Simulation summary

According to PET-OMat-S (machine-learned potential), Al8C3Si3 (C2/m) has a Voigt–Reuss–Hill shear modulus of 32.67 GPa, a Young's modulus (Voigt–Reuss–Hill average) of 87.67 GPa, a Hill-averaged Poisson ratio of 0.342, a vL (polycrystal) of 7.344 km s⁻¹, a vt (polycrystal) of 3.600 km s⁻¹ and a Debye temperature (elastic) of 479.5 K.
According to PET-OMat-S (machine-learned potential), Li3Os3PdO8 (R-3m) has an average volume per atom of 10.6 Å^3/atom.
According to GGA-PBEsol, InN2Sc (P3m1) (-1% (0001) biaxial strain) has a strain energy per atom of 2.054 meV atom⁻¹ and an avg. in-plane stress (+ = tension) of -2.183 GPa.
According to LDA+U, FeNaNb2O6 (P4/mmm) (external pressure of 10 GPa) has a magnetic moment per atom of 0.37 μB per atom.
According to GGA-PBE, a 2D form of HfS4Sn (fixed TiSnS4 cell) has an EA of 6.20 eV.
According to LDA, AlBP2 (P-6m2) has an average volume per atom of 16.4 Å^3/atom.
At the HSE level, a sheet of GeBi2Te4 shows an E_vac − E_VBM of 5.43 eV.
At the MACE-MPA-0 (machine-learned potential) level, CdMn2S4Zn (Pm) (remark: not the ground state) shows a minimum optical phonon frequency ω_min at the Γ point (imaginary modes negative) of 50.09 cm^-1.
According to GGA-PBE, K4P2Zn (R-3m) (+1% (0001) biaxial strain) has an average volume per atom of 35.2 Å^3/atom. Experiment gives unstrained K4P2Zn (R-3m) a volume of 34.53 Å³/atom (diffraction).
According to LDA, CdO7V2Zn (C2) (+1.5% (001) biaxial strain) has an average volume per atom of 12.6 Å^3/atom.
According to PET-MAD-S 1.6 (machine-learned potential), InN4ScY2 (Pmmm) (under +4.5% shear between [100] and [010]) has a strain energy per atom of 10.75 meV atom⁻¹ and a shear stress τ of 5.713 GPa.
At the LDA level, AsFeGaMn (P2_1) (+0.75% (010) biaxial strain) shows a near-Fermi-level density of states (DOS, window half-width ≈ 0.2 eV) of 0.658 states/eV per atom, an electron spin polarization in an energy window around EF of -60.21 %, a highest spin moment of any atom of 2.087 μ_B, a strain energy per atom of 1.368 meV atom⁻¹ and an avg. in-plane stress (+ = tension) of 2.178 GPa.
According to GGA-PBE, CoPd (Pm) (+2.25% shear strain between [001] and [010]) has a near-Fermi-level density of states (DOS, window half-width ≈ 0.2 eV) of 1.007 states/eV per atom, an electron spin polarization in an energy window around EF of -72.55 % and a highest spin moment of any atom of 1.922 μ_B. In experiments on unstrained Co0.5Pd0.5 (alloy, Fm-3m), the ordered moment is 1.97 μB (for Co, magnetic diffuse neutron scattering).
According to r²SCAN, Lu2Zn17 (R-3m) (+0.8% (0001) biaxial strain) has a near-Fermi-level density of states (DOS, window half-width ≈ 0.4 eV) of 0.213 states/eV per atom, a strain energy per atom of 1.224 meV atom⁻¹ and an avg. in-plane stress (+ = tension) of 1.644 GPa.
At the r2SCANh level, MoSSe (P3m1) shows a calculated band gap Eg of 0.89 eV. Experimentally, MoSSe (P3m1) has an optical gap of 1.68 eV (film, 1 layer, photoluminescence).
According to GGA-PBEsol, HfN2Zr (P4/mmm) has a formation energy per atom of -1.90 eV per atom.
According to GFN1-xTB (tight binding), MoNbSe8W2 (Pmm2) (remark: without LO-TO splitting) has a highest phonon wavenumber at q = 0 (without LO–TO splitting) of 300 cm^-1.
According to r²SCAN, Mg3WO6 (R-3) has a mass per unit volume of 5.386 g cm⁻³, an average nearest-neighbor distance of 1.946 Å, an a of 8.615 Å, a lattice parameter c of 10.15 Å and an average of the 6 shortest interatomic distances from the Mg site of 2.115 Å.
According to Stillinger-Weber (force field), CdS3SeZn3 (P3m1) (+1.5% (0001) biaxial strain) (remark: without LO-TO splitting) has a highest phonon wavenumber at q = 0 (without LO–TO splitting) of 446 cm^-1.
According to SCAN, Ruddlesden-Popper HfO4Sr2 (I4/mmm) has an average volume per atom of 15.0 Å^3/atom.
At the GGA-PBEsol level, Hg4Cr2As3I3 (Pm) shows a magnetic moment per atom of 0.66 μB per atom.
According to r²SCAN, NbP2 (I4/mmm) has a Debye temperature (elastic) of 574.0 K.
At the SevenNet-l3i5 (machine-learned potential) level, YTaO4 (P-4m2) shows an average volume per atom of 11.6 Å^3/atom. Experiment gives YTaO4 (P2/c) a volume of 12.22 Å³/atom (diffraction).
At the PBE+SOC level, CdMg (P3m1) (remark: doubtful: the k-mesh, or the interpolation on it, may be too coarse) shows a near-Fermi-level density of states (DOS, window half-width ≈ 0.2 eV) of 0.390 states/eV per atom.
According to r²SCAN, příbramite (CuSbSe2) (+3% (001) biaxial strain) has an effective mass of electrons of 0.35 m_e.
At the r²SCAN level, PtCoNi6 (P4/mmm) (remark: doubtful: it includes the strain energy of another functional's geometry) shows a formation energy per atom of -0.04 eV per atom.
At the PBE+U level, CrCu2Na4O6 (Cm) shows a magnetic moment per atom of 0.31 μB per atom.
At the PBE+U level, Rb2MnNiF6 (R3m) shows an average volume per atom of 16.2 Å^3/atom.
According to GGA-PBEsol, SrPbZrTiO6 (P4mm) (+1.5% uniaxial strain along [001]) has a mean lateral strain ε_lat of -0.408 %.
According to r²SCAN, θ-CuGa2 (-2.25% (001) biaxial strain) has an average volume per atom of 14.8 Å^3/atom. In experiments on unstrained CuGa2 (P4/mmm), the volume is 15.59 Å³/atom (diffraction).
According to RPBE, LaAsO4 (Cmc21) (on the lattice of LaTaO4) has a calculated smallest valence-to-conduction band gap at the same k-point of 2.837 eV.
According to rev-vdW-DF2, MgSn3O4 (Cm) has a formation energy per atom of -1.59 eV per atom.